| Formula | Symmetry | Case | Method | Remark | Result | measured |
|---|---|---|---|---|---|---|
| ZrP2 | P6/mmm | - | HISS | - | near-Fermi-level density of states (DOS, window half-width ≈ 0.2 eV) 0.444 states/eV per atom; mean Fermi velocity ⟨v$_F$⟩ 9.359 10⁵ m/s | - |
| monoclinic SnHfSr$_2$O$_6$ | C2/m, no. 12 | - | r²SCAN+rVV10 | - | E$_f$ -3.2 eV atom⁻¹ | - |
| LiSrSb | P4/nmm | - | PET-OMat-S (machine-learned potential) | - | lowest Γ-point phonon frequency excluding acoustic modes (imaginary reported as negative) 73.48 1/cm; average lattice thermal conductivity at 300 K 5.424 W m⁻¹ K⁻¹; lattice thermal conductivity perpendicular to the c axis at 300 K 6.069 W m⁻¹ K⁻¹; lattice thermal conductivity κ$_L$ along c at 300 K 4.135 W m⁻¹ K⁻¹; isotopically pure lattice thermal conductivity κ$_{pure}$ at 300 K, averaged over x, y and z 5.583 W m⁻¹ K⁻¹ | - |
| hexagonal Ti$_2$NP | P6$_3$/mmc, no. 194 | - | PET-OMat-S (machine-learned potential) | - | E$_f$ -1.4 eV atom⁻¹ | - |
| orthorhombic AlGa$_3$NAs$_3$ | Pmm2, no. 25 | on the lattice of Ga3AlNP3 | r2SCAN | - | lowest Γ-point phonon frequency excluding acoustic modes (imaginary reported as negative) 59.43 1/cm | - |
| tetragonal AgPt$_2$Sc | I4/mmm, no. 139 | - | r²SCAN+SOC | - | E$_f$ -0.8 eV atom⁻¹ | - |
| Y2In2S | R-3m | +2% biaxial strain in the (0001) plane | HSE06 | without LO-TO splitting | highest phonon wavenumber at q = 0 (without LO–TO splitting) 319 1/cm | - |
| orthorhombic PtSiS | Pca2$_1$, no. 29 | - | DD-r²SCANH | - | computed smallest direct gap 2.278 eV | - |
| monoclinic GaBrI$_2$ | C2/m, no. 12 | - | PET-OMAD-S+D3(BJ) (machine-learned potential) | - | E$_f$ -0.9 eV atom⁻¹ | - |
| orthorhombic Pt$_2$CsFr$_3$H$_4$ | Amm2, no. 38 | -1.5% biaxial strain in the (100) plane | r2SCAN | - | lowest Γ-point phonon frequency excluding acoustic modes (imaginary reported as negative) 19.43 1/cm | - |
| orthorhombic ordered Cd$_{0.6}$Hg$_{0.4}$S$_{0.8}$Te$_{0.2}$ | Imm2, no. 44 | - | HISS+SOC | - | computed electronic band gap 0.9 eV | - |
| Ca2Ag | I4/mcm | - | PBEsol | - | near-Fermi-level density of states (DOS, window half-width ≈ 0.4 eV) 0.778 states/eV per atom | - |
| Ag3PS4 | Pmn21 | +0.5% biaxial strain in the (100) plane | evGW0@r²SCAN | - | computed smallest direct gap 2.170 eV | unstrained Ag3PS4 (Pmn21): band gap = 2.43 eV (powder, diffuse reflectance) |
| orthorhombic Sc$_2$O$_3$ | Pbcn, no. 60 | on the lattice of In2O3 | HSE06 | - | computed smallest direct gap 5.317 eV | unstrained Sc2O3 (Ia-3): band gap = 6.0 eV (approximate) |
| C54 TiSi$_2$ | Fddd, no. 70 | -3.6% biaxial strain in the (001) plane, other dimensions held | r2SCAN | - | near-Fermi-level density of states (DOS, window half-width ≈ 0.2 eV) 0.334 states/eV per atom; elastic strain energy 45.50 meV atom⁻¹; average of the two in-plane principal stresses (tension taken as positive) -16.07 GPa | - |
| rhombohedral ordered MgSn$_{0.5}$Ge$_{0.5}$O$_3$ | R3, no. 146 | - | BLYP | - | E$_f$ -2.2 eV atom⁻¹ | - |
| monoclinic Au$_3$CuBa$_8$ | C2/m, no. 12 | - | PET-MAD-S 1.6 (machine-learned potential) | - | E$_f$ -0.4 eV atom⁻¹ | - |
| tetragonal ordered MgS$_{0.5}$Te$_{0.5}$ | I$\bar{4}$2d, no. 122 | at 3 GPa | HSE06 | - | volume per atom 26 Å3/atom | - |
| hexagonal Al$_2$AuAgO$_4$ | P$\bar{6}$m2, no. 187 | - | r2SCAN | - | reciprocal of the direction-averaged inverse hole effective mass 0.482 mₑ | - |
| Li5AgCu4 | Cmmm | - | r2SCAN | - | E$_f$ 0.0 eV atom⁻¹ | - |
| rhombohedral Mg$_7$Se$_3$Te$_4$ | R3m, no. 160 | - | PET-MAD-S 1.6 (machine-learned potential) | - | volume per atom 30 Å3/atom | - |
| tetragonal ScY$_3$Mg$_2$ | P4/mmm, no. 123 | - | PBEsol | - | bulk modulus B$_0$ 43 GPa | - |
| tetragonal Ru$_2$MoTi$_3$ | P4/mmm, no. 123 | - | PBEsol | - | near-Fermi-level density of states (DOS, window half-width ≈ 0.2 eV) 0.686 states/eV per atom; polycrystalline shear modulus in the Voigt-Reuss-Hill approximation 88.70 GPa; aggregate Young's modulus Y (VRH) 234.2 GPa; elastic tensor component C$_{11}$ 363.6 GPa; elastic tensor component C$_{12}$ 157.6 GPa; elastic tensor component C$_{13}$ 135.9 GPa | - |
| tetragonal Sr$_2$TeF$_2$ | I4/mmm, no. 139 | - | PBEsol | - | reciprocal of the direction-averaged inverse hole effective mass 0.610 mₑ; polycrystalline shear modulus in the Voigt-Reuss-Hill approximation 26.38 GPa; aggregate Young's modulus Y (VRH) 67.44 GPa; elastic tensor component C$_{11}$ 104.9 GPa; elastic tensor component C$_{12}$ 20.04 GPa | - |